Simulation summary

| Formula | Symmetry | Functional | Volume [Å³ per atom] | experiment |
|---|---|---|---|---|
| yttrium hypocarbide electride | R3̄m, rhombohedral | r2SCAN+rVV10 | 23 | volume = 22.71 Å³/atom (diffraction) |
| tetragonal CaO₂ (calcium dioxide) | I4/mmm, tetragonal | r²SCAN | 12 | - |
| monoclinic Ca₆SSe₅ | C2/m, monoclinic | r2SCAN+rVV10 | 25 | - |
| tetragonal MoO₄Ta | I4₁md, tetragonal | r2SCAN+U | 12 | - |
| tetragonal Ag₂O₄Zn | I4₁/a, tetragonal | r²SCAN | 12 | - |
| monoclinic Al₂CdCl₈ | Pc, monoclinic | r2SCAN+rVV10 | 26 | - |
| orthorhombic Sr₂P₂O₇ (distrontium diphosphate) | Pnma, orthorhombic | r²SCAN | 14 | volume = 14.34 Å³/atom (diffraction) |
| monoclinic Sc₅Cl₈ (pentascandium octachloride) | C2/m, monoclinic | r2SCAN+rVV10 | 23 | - |
| tetragonal CuInMn₂Se₄ | I4̄2m, tetragonal | r2SCAN+rVV10 | 24 | - |
| trigonal O₆ScWY | P3̄1c, trigonal | r²SCAN | 13 | - |
| orthorhombic S₅Ti | Cmcm, orthorhombic | r2SCAN+rVV10 | 20 | - |
| CuAlCr4Te8 | F-43m | r2SCAN+rVV10 | 26 | - |
| monoclinic F₁₁NaPdZr₂ | C2/m, monoclinic | r²SCAN | 15 | volume = 14.82 Å³/atom (diffraction) |
| triclinic AsBiO₅Sr | P1̄, triclinic | r²SCAN | 16 | - |
| L12 TiPt3 | Pm-3m | r²SCAN | 15 | volume = 14.80 Å³/atom (diffraction) |
| PbZrO3 | P4mm | r²SCAN | 15 | PbZrO3 (Pbam): volume = 14.25 Å³/atom (300 K, diffraction) |